{"compound": "Cs2RbTl3I6", "space_group": "C2/m", "method": "DFT-r2SCAN", "volume [Å³ per atom]": 49.8}
{"compound": "Rb2Sb2TeSe3", "space_group": "P1, No. 1", "method": "DFT-r2SCAN", "volume [Å³ per atom]": 39.0}
{"compound": "Zr5Ru4In", "space_group": "P4/mmm, No. 123", "system": "+2.4% uniaxial strain parallel to [100]", "method": "DFT-PBEsol", "volume [Å³ per atom]": 18.0}
{"compound": "Ta2WMoN4", "space_group": "P3m1, No. 156", "method": "DFT-r2SCAN", "volume [Å³ per atom]": 10.5}
{"compound": "CeIrAl4Ga2", "space_group": "P4/mmm, No. 123", "system": "at a pressure of 6 GPa", "method": "DFT-r2SCAN", "volume [Å³ per atom]": 17.4}
{"compound": "NpPd2Si2", "space_group": "I4/mmm, No. 139", "method": "DFT-HSE06", "remark": "not the ground state", "volume [Å³ per atom]": 17.5}
{"compound": "Ta2Pt3", "space_group": "Immm, No. 71", "method": "PET-MAD-S 1.6 (machine-learned potential)", "volume [Å³ per atom]": 16.0}
{"compound": "Ga5As4Sb", "space_group": "R-3m, No. 166", "method": "DFT-PBEsol", "volume [Å³ per atom]": 19.6}
{"compound": "MgHg3Se4", "space_group": "R3m, No. 160", "method": "DFT-PBEsol", "volume [Å³ per atom]": 28.2}
{"compound": "LiH3O2", "space_group": "C2/m, No. 12", "method": "PET-OMat-S+D3(BJ) (machine-learned potential)", "volume [Å³ per atom]": 7.4, "lab value": "volume 7.59 Å³/atom (diffraction)"}
{"compound": "CaHfN2", "space_group": "R-3m, No. 166", "system": "P2/m-ordered", "method": "DFT-PBEsol", "volume [Å³ per atom]": 12.7}
{"compound": "InGaP2", "space_group": "R3m", "system": "R3m order with 12% unlike pairs", "method": "DFT-r2SCAN", "volume [Å³ per atom]": 23.0}